First-principles data

LaYP2 (P4/mmm) / HSE06 / calculated energy gap: 0.00 eV
CsZn4P3 (P4/mmm), +2.4% uniaxial strain along [001], other dimensions held / HSEsol / calculated energy gap: 0.89 eV
fergusonite LaNbO4 (C2/c, no. 15), (001)-plane biaxial strain: +1.2% / DD-PBE0 / calculated energy gap: 6.16 eV [experiment: unstrained LaNbO4 (monoclinic fergusonite, C2/c): band gap = 4.35 eV (powder, UV-vis diffuse reflectance)]
La1 O4 Pd1 (P-1, no. 2) / optB88-vdW / calculated energy gap: 0.00 eV